DFT results

crystal & symmetry & case & measured & method & remark & result \\
\hline
LaAu2ZnSn & P4/nmm & - & - & optB88-vdW & doubtful & electronic density of states near the Fermi level (within about 0.2 eV) 0.296 states/eV per atom \\
In$_{3}$Cs$_{3}$P$_{2}$ & R$\bar{3}$m & at the lattice parameters of Cs$_{3}$Ag$_{3}$P$_{2}$ & - & r²SCAN & - & electronic density of states near the Fermi level (within about 0.2 eV) 0.888 states/eV per atom \\
AlZnCuSc & F$\bar{4}$3m & - & - & HSE & - & electronic density of states near the Fermi level (within about 0.2 eV) 0.239 states/eV per atom; Fermi velocity averaged over the Fermi surface 9.796 10⁵ m/s; Hill shear modulus 52.20 GPa; E$_{VRH}$ 132.9 GPa; single-crystal elastic constant C11 138.7 GPa; single-crystal elastic constant C12 77.25 GPa \\
PbTe & P6$_{3}$/mmc & under uniaxial strain of +1% in the [0001] direction & unstrained PbTe (phase not stated): band gap 0.31 eV (298 K, direct, at L point) & HSE & - & calculated energy gap 0.5 eV \\
NbTaSe$_{5}$ & Pm & - & - & GGA-PBEsol & - & cell volume per atom 28 Å^3/atom \\
NiCoSi & Pnma & - & - & vdW-DF-C09 & - & electronic density of states near the Fermi level (within about 0.4 eV) 0.790 states/eV per atom \\
Ta2IrAl3 & P63/mmc & - & - & HSEsol & - & calculated energy gap 0.0 eV \\
AlMg$_{2}$NaSe$_{4}$ & I$\bar{4}$2m & - & - & SG4 & - & elastic-constant Debye temperature T$_{D}$ 197.8 K \\
Mg$_{2}$Pb$_{4}$Se$_{5}$Te & P$\bar{3}$m1 & - & - & r²SCAN & - & m$_{h}$* (harmonic average over directions) 0.174 m0 \\
V$_{6}$CO$_{2}$ & P$\bar{3}$1m & - & - & GGA-PBEsol & without LO-TO splitting & top zone-centre optical mode 758 cm⁻¹ \\
Sc$_{2}$N$_{3}$ & P$\bar{3}$m1 & at the lattice parameters of U$_{2}$N$_{3}$ & - & r²SCAN & - & electronic density of states near the Fermi level (within about 0.2 eV) 0.987 states/eV per atom \\
half-Heusler NiYSb & - & +1.6% equibiaxial strain in (001) & - & PET-MAD-S 1.6 (machine-learned potential) & - & E$_{strain}$ 6.901 meV atom⁻¹; mean in-plane stress σ$_{∥}$ (positive = tensile) 3.134 GPa \\
W$_{2}$Zr$_{3}$ & I4/mmm & at the lattice parameters of Ta$_{3}$W$_{2}$ & - & r²SCAN+SOC & - & electronic density of states near the Fermi level (within about 0.2 eV) 1.337 states/eV per atom \\
Pb$_{2}$SiO$_{4}$ & Pnma & - & Pb2SiO4 (C2): volume 16.01 Å³/atom (diffraction) & r²SCAN & - & cell volume per atom 15 Å^3/atom \\
In$_{2}$SeS & R3m & - & - & rev-vdW-DF2 & without LO-TO splitting & top zone-centre optical mode 257 cm⁻¹ \\
Li$_{8}$Mn$_{3}$Hf & P3m1 & - & - & GGA-PBEsol & not the ground state & cell volume per atom 16 Å^3/atom \\
BaAl2NbO6 & I-42m & at 6 GPa & - & GGA-PBEsol & - & electronic density of states near the Fermi level (within about 0.2 eV) 0.560 states/eV per atom \\
Ag2FeCuP2O8 & P-4 & on the lattice of Ag2FeCuAs2O8 & - & GGA-PBEsol & - & average nearest-neighbor distance 1.749 Å; average P-site bond length (4 nearest neighbors) 1.562 Å \\
CoMgCl$_{3}$I & P1 & - & - & GGA-PBEsol & - & formation enthalpy -1.0 eV atom⁻¹ \\
Al$_{3}$Ga$_{2}$In$_{2}$As$_{7}$ & R3m & - & - & HSE & - & calculated energy gap 1.1 eV \\
Zn$_{4}$HgSSe$_{4}$ & R3m & - & - & Stillinger-Weber (force field) & - & compression modulus 65 GPa \\
rock-salt GaAs & - & - & - & GGA-PBEsol & - & electronic density of states near the Fermi level (within about 0.2 eV) 0.542 states/eV per atom; Fermi velocity averaged over the Fermi surface 9.549 10⁵ m/s \\
HgMg$_{3}$S$_{4}$ & P$\bar{4}$3m & - & - & GGA-PBEsol & - & ν$_{VRH}$ 0.366; longitudinal wave velocity of the polycrystalline aggregate 4.762 km s⁻¹; S-wave velocity of the polycrystalline material 2.192 km s⁻¹; elastic-constant Debye temperature T$_{D}$ 257.6 K \\
Al$_{2}$Cu$_{3}$PdZr$_{2}$ & P3m1 & - & - & EAM (force field) & - & cell volume per atom 16 Å^3/atom \\
CuPt$_{7}$ & Fm$\bar{3}$m & - & - & vdW-DF-cx & - & electronic density of states near the Fermi level (within about 0.2 eV) 1.242 states/eV per atom \\
CuAgIr$_{4}$ & Amm2 & - & - & PET-OMat-S (machine-learned potential) & - & cell volume per atom 15 Å^3/atom \\
trirutile Ta$_{2}$ZnO$_{6}$ & - & +0.5% equibiaxial strain in (100) & - & GGA-PBEsol & - & optical transition energy (median) 6.229 eV; E$_{strain}$ 0.415 meV atom⁻¹; mean in-plane stress σ$_{∥}$ (positive = tensile) 1.322 GPa \\
PtNiMg$_{4}$S$_{8}$ & C2/m & under uniaxial strain of +1.6% in the [100] direction & - & SCAN+rVV10 & doubtful: the average over energy may be far from the value at the Fermi level itself, and can even change the other way & electronic density of states near the Fermi level (within about 0.4 eV) 0.304 states/eV per atom \\
CH$_{4}$ & I$\bar{4}$3m & external pressure of 1.5 GPa & - & vdW-DF & without LO-TO splitting & top zone-centre optical mode 3062 cm⁻¹ \\
SnCd$_{2}$S$_{3}$ & Immm & - & - & r²SCAN & - & electronic density of states near the Fermi level (within about 0.2 eV) 0.088 states/eV per atom \\
AsP$_{3}$ & R3m & -0.75% equibiaxial strain in (0001) & - & r²SCAN+D3(BJ) & - & lattice parameter a 3.406 Å; c 25.48 Å; ρ$_{calc}$ 3.265 g/cc; average nearest-neighbor distance 2.320 Å; shortest P nearest-neighbour distance 2.285 Å; longest P bond length in the first coordination shell 2.354 Å \\
CSe$_{2}$ & Pbcn & - & - & HSE06+D3 & doubtful & average electron effective mass 1.25 m0 \\